Computed values

* NaCl-type GdAs: r2SCAN energy of formation -1.8 eV per atom [experiment: formation enthalpy = -74.4 kcal/mol (NaCl structure)]
* hexagonal YGaO3 [P63cm]: HSE06 computed band gap 4.7 eV
* sulvanite Cu3VS4 [P-43m]: r2SCAN+rVV10 net moment 0.0 μB per atom
* ZrRhBi [F-43m], (100) surface: r2SCAN (remark: may be polar) surface energy 1.7 J/m²
* FeNiSb4 [P2/m]: r2SCAN volume 21 Å³ per atom
* copper manganese oxide Cu7Mn11O24 [P1]: r2SCAN+U bulk modulus 164 GPa
* PdSe4S2I2 [P-1]: optB86b-vdW net moment 0.0 μB per atom
* lithium cadmium oxide Li2Cd3O4 [R-3m]: r2SCAN energy of formation -1.5 eV per atom
* SrIr2Al3 intermetallic [Cmcm]: r2SCAN shear modulus 51.9 GPa, Young's modulus 135 GPa
* manganese gallium germanide Mn2GaGe [I4mm]: r2SCAN density 6.67 g/cm³, energy above competing phases 88 meV/atom, cohesive energy 3.40 eV/atom, states at Fermi level 0.32 per eV per atom
* LiZnPS4 [I-4]: HSE06 computed least direct gap 4.30 eV
* tantalum nitride Ta4N5 [I4/m], (130) face: r2SCAN surface energy 1.6 J/m²
* Ca3BN3 [P4/mmm]: HSE06 computed least direct gap 1.32 eV
* Al9Si2O16(BO3) [Cm]: diffusion Monte Carlo on cohesion (with LDA's fixed nodes) cohesive energy by diffusion Monte Carlo 6.48 eV per atom
* ZrPtSn intermetallic [F-43m]: the RPA on a second structure type (on r2SCAN's orbitals) relative energy of the PbFCl-type form by the RPA 338 meV per atom, absolute RPA energy difference from the PbFCl-type form 338 meV per atom
* potassium iron selenide K3Fe2Se4 [Pnma]: the RPA on the spins' coupling (on r2SCAN+U's orbitals) lead of parallel spins by the RPA -110 meV per magnetic atom
* Sc4Te5Se [C2/m]: r2SCAN volume 29 Å³ per atom
* Sr6ZrO8 [Fm-3m]: HSE06 computed band gap 5.3 eV
* alpha-SrCN2 [Pnma]: r2SCAN bulk modulus 57 GPa
* Pd13Ga2 intermetallic [P-1]: r2SCAN energy of formation -0.3 eV per atom
* perovskite YScO3: HSE06 computed least direct gap 6.37 eV, computed band gap with spin-orbit coupling 6.37 eV, density 4.95 g/cm³, energy above competing phases 30 meV/atom [experiment: density = 4.931 g/cm³ (perovskite, from unit-cell volume); YScO3 (phase not stated): band gap = 5.8 eV (film, co-sputtered on Ge)]
* Ho3O4Cl [Cmcm]: r2SCAN+rVV10 volume 16 Å³ per atom
* HfAsTe [Immm], (010) face: r2SCAN+rVV10 work function 4.9 eV
* Au2BrCl3 [P-1], (012) face: r2SCAN+rVV10 surface energy 0.2 J/m²
* cubic perovskite KMgH3: r2SCAN density 1.74 g/cm³, energy above competing phases -17 meV/atom, cohesive energy 2.28 eV/atom
* lithium cobalt manganese oxide LiCoMnO4 [P4322]: r2SCAN shear modulus 81 GPa, Young's modulus 208 GPa
* palladium thorium sulfide PdThS2 [P3m1]: HSE06 computed band gap 1.8 eV
* potassium lead selenide K2Pb2Se3 [C2/c], (010) face: r2SCAN+rVV10 surface energy 0.3 J/m²
* MnRuSn4 intermetallic [I422]: r2SCAN shear modulus 59 GPa, Young's modulus 147 GPa
* Cu3Mo2O9 [P21/m]: r2SCAN bulk modulus 58 GPa
* EuGa4 intermetallic [I4/mmm]: the RPA on the volume (on r2SCAN's orbitals) volume by the RPA 20.08 Å³ per atom [experiment: volume = 20.94 Å³/atom (diffraction)]
* magnesium chromium arsenide MgCrAs [Amm2]: r2SCAN largest atomic moment 3.51 μB, magnetisation 0.00 T, size of the spin polarisation at Fermi level 0.00 %, lead of parallel spins over the best other order -309 meV per magnetic atom